{"formula": "InB2N3", "sg": "Cm, No. 8", "xc": "GW (G₀W₀@PBE)", "calculated smallest direct gap [eV]": 3.636}
{"formula": "cubic BaZrO3", "case": "+1.2% [001] uniaxial strain", "xc": "PBE0@PBE", "calculated smallest direct gap [eV]": 5.956, "experimental value": "unstrained BaZrO3 (cubic perovskite, Pm-3m): smallest direct gap = 5.3 eV (Γ-Γ)"}
{"formula": "wurtzite MgTe", "sg": "P63mc, No. 186", "xc": "HSE06@PBE", "calculated smallest direct gap [eV]": 3.280, "experimental value": "band gap = 3.49 eV (β, wurtzite, direct)"}
{"formula": "Sb2SeTe2", "case": "sheet, -1% biaxial strain in its plane", "xc": "HSE06@PBE", "remark": "doubtful", "calculated smallest direct gap [eV]": 1.325}
{"formula": "orthorhombic GeS", "sg": "Pnma, No. 62", "case": "(100) biaxial strain, ε = +3%", "xc": "GW (G₀W₀@PBE)", "calculated smallest direct gap [eV]": 1.921, "experimental value": "unstrained GeS (Pnma): smallest direct gap = 1.6 eV (single crystal, room-temperature absorption)"}
{"formula": "GeSe2", "sg": "Ibam, No. 72", "case": "constrained to the SiSe2 lattice", "xc": "HSE06@PBE", "calculated smallest direct gap [eV]": 1.871, "experimental value": "unstrained GeSe2 (P21/c): band gap = 2.5 eV (crystalline)"}
{"formula": "magnesium sulfide (MgS)", "sg": "P63mc, No. 186", "xc": "HSE06@PBE", "calculated smallest direct gap [eV]": 4.497}
{"formula": "bismuth telluride (Bi2Te3)", "sg": "R-3m, No. 166", "case": "(0001) biaxial strain, ε = -1.5%", "xc": "HSE06@PBE", "calculated smallest direct gap [eV]": 0.597, "experimental value": "unstrained Bi2Te3 (R-3m): smallest direct gap = 0.18 eV"}
{"formula": "cubic PbTiO3", "sg": "Pm-3m", "case": "started as Pmmm", "xc": "SCAN", "calculated smallest direct gap [eV]": 2.028}
{"formula": "MgH4O2Cl2", "sg": "C2/m", "case": "+1.12% shear strain between [001] and [010]", "xc": "GW (G₀W₀@PBE)", "calculated smallest direct gap [eV]": 8.454}
{"formula": "Ca2Mg4AsBi3", "sg": "P3m1, No. 156", "xc": "DFT (LDA)", "calculated smallest direct gap [eV]": 0.416}
{"formula": "indium aluminum nitride (InAlN2)", "sg": "P3m1, No. 156", "case": "(11-20) biaxial strain, ε = +1%", "xc": "DFT-PBEsol", "calculated smallest direct gap [eV]": 0.799, "experimental value": "Al0.5In0.5N (alloy, wurtzite, P63mc): optical gap = 2.56 eV (film, sputtered on sapphire, degenerate n-type 10^20-10^21 cm-3, Burstein-Moss shifted)"}